AuTe2Cl (Cmcm) | DFT-HSE06 | theoretical band gap Eg 0.00 eV
Zr2CoH5 (I4/m) | DFT-r2SCAN | theoretical band gap Eg 0.00 eV
half-Heusler PtScSn | DFT-r2SCAN | theoretical density 9.18 g cm⁻³ | energy above the convex hull of competing phases -125 meV atom⁻¹ | cohesive energy per atom 5.43 eV per atom | N(EF) 0.87 per eV per atom
BaSeO4 (Cmcm) | evGW0 from PBE | lowest direct quasiparticle bandgap at the evGW₀ level 7.87 eV
PrSb2Zn (P4/nmm, tetragonal) | r2SCAN+rVV10 | V/N 25.7 Å³ per atom
LiAlVF6 (P-31c) | r2SCAN+U | theoretical density 3.65 g cm⁻³
Li2BeH4 (P21/c) | DD-RSH-CAM | theoretical DD-RSH-CAM direct–fundamental gap difference Eg,dir − Eg 0.00 eV
ZrSeS2 (P21/m), gap: HSE06, wavelength: 589, thickness: 500 | an independent-particle absorption spectrum (r2SCAN+rVV10, shifted to HSE06's gap) | theoretical absorption onset relative to the band gap 0.50 eV | difference in optical absorption threshold between polarizations 0.41 eV | linear absorption coefficient at a wavelength of 589 nm 8.20 per μm | maximum theoretical power conversion efficiency (PCE) of a solar absorber layer 500 nm thick 18.9 %
BiPtSb (P2_13, cubic) | r2SCAN+rVV10 | bulk elastic modulus 109 GPa
TlSnSbSe3 (P63) | DFT-HSE06 | theoretical minimum direct energy gap 0.93 eV
NaNi3O6 (C2/m, monoclinic) | r2SCAN+rVV10 | V/N 11.2 Å³ per atom
Cs2Li2GeO4 (P-1) | DFT-r2SCAN | net spin moment 0.00 Bohr magnetons per atom
AgAuTe2 (I-42d, tetragonal) | r2SCAN+rVV10 | E_f 0.06 eV per atom
As3Cd4Cs (P4/mmm, tetragonal) | DFT-r2SCAN | shear modulus μ 16 GPa | Young's modulus 42 GPa
Cs3AgF6 (I4/mmm) | r2SCAN+rVV10 | E_f -2.34 eV per atom
KGaH4 (Cmcm) | DFT-r2SCAN | net spin moment 0.00 Bohr magnetons per atom
cubic potassium cesium antimonide | DFT-r2SCAN | V/N 40.3 Å³ per atom
Cl6Cs2Th (P-3m1, trigonal) | r2SCAN0 | V/N 34.2 Å³ per atom; vs experimental value: volume 33.68 Å³/atom (diffraction)
F5RbSi (Pc, monoclinic) | PBE0 | theoretical band gap Eg 10.26 eV
F4MoTl (C2/c, monoclinic) | r2SCAN+U | E_f -2.55 eV per atom
F6Mg2Ti (P4_2/mnm, tetragonal) | DFT-r2SCAN (remark: the magnetic order is undecided) | largest site-resolved magnetic moment 1.38 Bohr magnetons | μ_0M_s 0.22 T | energy gain of the FM state over the most stable alternative spin configuration 0.0 meV per magnetic atom
KO4Rb2V (P2_1/m, monoclinic) | DFT-r2SCAN | theoretical density 3.51 g cm⁻³ | energy above the convex hull of competing phases -3 meV atom⁻¹ | cohesive energy per atom 4.65 eV per atom
O5SiV2 (Fddd, orthorhombic) | r2SCAN+U | largest site-resolved magnetic moment 1.48 Bohr magnetons | μ_0M_s 0.00 T | energy gain of the FM state over the most stable alternative spin configuration -101.4 meV per magnetic atom
titania-II (Pbcn, orthorhombic) | G0W0 with the Bethe-Salpeter equation (from r2SCAN) (remark: estimated for the indirect exciton, with the direct one at 3.85 eV) | theoretical optical band gap (G0W0-BSE) 3.76 eV; vs experimental value: TiO2 (Pbcn): band gap 3.18 eV (powder, nanostructure, valence-loss EELS and UV-VIS diffuse reflectance)
U3CS2 (P-3m1) | DFT-r2SCAN (remark: the magnetic order is undecided) | largest site-resolved magnetic moment 2.25 Bohr magnetons | μ_0M_s 0.00 T | abs((N_↑ − N_↓)/(N_↑ + N_↓)) at EF 0.0 % | energy gain of the FM state over the most stable alternative spin configuration -14 meV per magnetic atom
Be5Ca4Cu3 (P-6m2, hexagonal) | DFT-r2SCAN | theoretical band gap Eg 0.00 eV
PdRb2Sb2 (Cmcm, orthorhombic) | DFT-r2SCAN | V/N 36.2 Å³ per atom
BaCdFSb (P4/nmm, tetragonal) | DFT-HSE06 | theoretical minimum direct energy gap 0.87 eV
IrNa4O4 (I4/m, tetragonal) | DFT-HSE06 | HSE06 band gap 2.39 eV
MnCoB2 (Pmc21) | DFT-r2SCAN | theoretical density 7.01 g cm⁻³ | energy above the convex hull of competing phases 63 meV atom⁻¹ | cohesive energy per atom 5.40 eV per atom | N(EF) 0.39 per eV per atom
W3FeB3 (Cmcm) | DFT-r2SCAN | E_f -0.37 eV per atom
CsMgSb (P4/nmm) | DFT-r2SCAN | net spin moment 0.00 Bohr magnetons per atom